Compound, Space group, Case, Method, Remark, Result, observed
Nb2SiTe4, P21/c, "tellurium-site vacancy, site 4e at 0.38 0.52 0.62, in the growth that favours it most", r2SCAN+rVV10 with HSE06 band edges, -, defect formation energy with EF halfway between the VBM and CBM 2.30 eV, -
HfS0.741Se1.259, P-3m1, disordered solid solution, r2SCAN+rVV10, -, average nearest-neighbor distance d(Hf–S) 2.54 Å; average nearest-neighbor distance d(Hf–Se) 2.67 Å, -
Ca3Ag2Zn, P4/mmm, "(001) surface, ending in Ca over Zn", r2SCAN, -, work function φ 3.05 eV, -
bcc Mo, -, dilute-limit Fe incorporation, r2SCAN, it replaces Mo, enthalpy of solution from the pure element 0.57 eV; solution energy E_sol at solute saturation 0.57 eV; ΔV -2.9 Å³ per solute atom; impurity moment μ_imp 3.0 μB, -
La4O12Zr3, P1, zirconium interstitial, r2SCAN with HSE06 band edges, -, number of unpaired electrons in the -2 charge state 0.00, -
B5Bi3O12, Pnma, "silicon-for-boron substitution, site 4c at 0.2 0.25 0.99", DD-RSH-CAM, -, (+1/−1) level relative to the valence band maximum 4.76 eV; (+1/−1) level's depth below the conduction band minimum 1.15 eV, -
Fe7Si(101) surface, I4/mmm, "outermost layer Fe, subsurface Fe, Fe, Fe, Fe, Fe and Si", r2SCAN, -, work function φ 4.07 eV, -
PS4Sc, P-1, -, r2SCAN+rVV10, -, geometric thickness of one layer (without vdW radii) 4.91 Å; interlayer spacing in the crystal 6.66 Å; minimum interatomic separation between neighbouring layers 3.52 Å, -
Pd3Se2, R32, "(10-11) surface, ending in PdSe over Pd", r2SCAN, -, work function φ 4.87 eV, -
ordered Hf0.5Zr0.5O2(100) surface, P4/nbm, "outermost layer 2 O, subsurface HfZr, from the bulk band edges", r2SCAN, -, ionization energy 8.24 eV, -
C20H26CoF8N4O10, P-1, "(001) surface, ending in F (out of CFH) over F (out of FH2), half a plane of H and C2O2, from the bulk band edges", HSE06, -, ionization energy 6.75 eV, -
CsF6Sb, R-3, oxygen-for-fluorine substitution, r2SCAN with HSE06 band edges, -, free-to-bound emission linewidth at 300 K (hole capture in charge state -1) 0.77 eV, -
CuZnF4, C2/c, "(101) surface, ending in 2 F over CuZn", r2SCAN, -, offset of the empty surface band minimum below the bulk CBM 0.39 eV; half the trace of the surface stress tensor (tensile positive) 0.8 N/m, -
Al3O7P(11-20) surface, R3m, "outermost layer AlO, subsurface O", r2SCAN, -, change in distance of the outermost O atoms from the slab midplane on relaxation 0.04 Å; change in distance of the outermost Al atoms from the slab midplane on relaxation -0.38 Å, -
Sr2MgPt, R3m, -, r2SCAN+rVV10, -, exfoliation energy 36.6 meV/Å²; E_exf per atom 162 meV per atom; N(EF) of the monolayer 0.58 per eV per atom; work function W of the 2D sheet 2.60 eV; geometric thickness of one layer (without vdW radii) 4.08 Å, -
ordered RbZnAs0.5P0.5, P-6m2, rubidium-site vacancy, DD-RSH-CAM, -, (0/−1) level relative to the valence band maximum 0.05 eV; (0/−1) level's depth below the conduction band minimum 1.37 eV, -
C12H8N4S4Zn(110) surface, C2/c, "outermost layer H, subsurface S (out of CS), S, C (out of CS), S and C, from the bulk band edges", HSE06, -, ionization energy 6.22 eV, -
F6IrNi(0001) surface, P-31c, "outermost layer half a plane of Ni, subsurface 3 F", r2SCAN, -, E_surf 0.67 J/m², -
Au3P7Sn(001) surface, P21/m, "outermost layer 3 Au, subsurface 3 P, from the bulk band edges", HSE06, -, ionization energy 4.72 eV, -
ThCr2Si2-type LaCo2Si2, I4/mmm, "(001) surface, ending in half a plane of La over Si", r2SCAN, -, half the trace of the surface stress tensor (tensile positive) 1.2 N/m, -
HfS2, Fd-3m, iron-for-hafnium substitution, r2SCAN with HSE06 band edges, further charges may be stable, luminescence band width at 300 K for capture of an electron by the defect with charge +1 0.32 eV, -
BiScO3, R3c, -, r2SCAN with HSE06 band edges, -, p-type Fermi-level pinning energy relative to the valence band maximum 1.19 eV; n-type pinning energy below the conduction band minimum 1.43 eV, -
F2MnO(100) surface, P21/c, "outermost layer half a plane of O, subsurface half a plane of O and F", r2SCAN, -, energy of occupied surface states above the valence band maximum 0.29 eV; half the trace of the surface stress tensor (tensile positive) 0.2 N/m, -
orthorhombic O12P2WZr2, -, hole self-trapping, r2SCAN, -, trapping energy 0.88 eV; height of the level above the top of the valence band 2.23 eV; lattice distortion energy 1.35 eV, -
wurtz-stannite Cu2MgSe4Si, -, -, r2SCAN with HSE06 band edges, -, p-type Fermi-level pinning energy relative to the valence band maximum 0.09 eV; n-type pinning energy below the conduction band minimum 1.26 eV, -
EuGe2Ru2(101) surface, I4/mmm, "outermost layer half a plane of Eu, subsurface Ru", r2SCAN, -, change in distance of the outermost Eu atoms from the slab midplane on relaxation -0.25 Å, -
w-AlN, -, sulfur-for-nitrogen substitution adjacent to a zirconium-for-aluminum substitution, HSE06, -, total magnetic moment in charge state +2 0 μB; total magnetic moment in charge state +1 1 μB; total magnetic moment in charge state 0 2 μB; total magnetic moment in charge state -1 1 μB, -
CuGd2O4(311) surface, Cmce, "outermost layer half a plane of O, subsurface 2 O and Gd2O, from the bulk band edges", r2SCAN, -, electron affinity (EA) 4.92 eV, -
stannite Cu2CdSnSe4, I-42m, -, r2SCAN, -, volume per atom 24.6 Å3/atom, volume = 24.26 Å³/atom (diffraction)
ClCsO5SeU(011) surface, P21/c, "outermost layer Cl, subsurface O", r2SCAN, -, E_surf 0.12 J/m², -
Ag2O7W2, P-1, "hydrogen interstitial, in equilibrium with the phases into which the crystal would decompose", r2SCAN with HSE06 band edges, -, ΔEf(q = +1) with the Fermi energy at the VBM -0.65 eV; ΔEf(q = -1) with the Fermi energy at the VBM 3.71 eV, -
β-N4Si3, -, gallium-for-silicon substitution, r2SCAN with HSE06 band edges, further charges may be stable, 0–0 transition energy for electron capture starting from charge state 0 4.87 eV; relaxation energy for electron capture in charge state 0 0.68 eV; avg. phonon energy (e⁻ capture at q = 0) 90 meV; lower-bound estimate of the Huang–Rhys parameter S for electron trapping in charge state 0 7.5; classical electron capture barrier ΔEb (initial charge 0) 6.51 eV; vertical emission energy for radiative electron capture by the 0 state 4.20 eV, -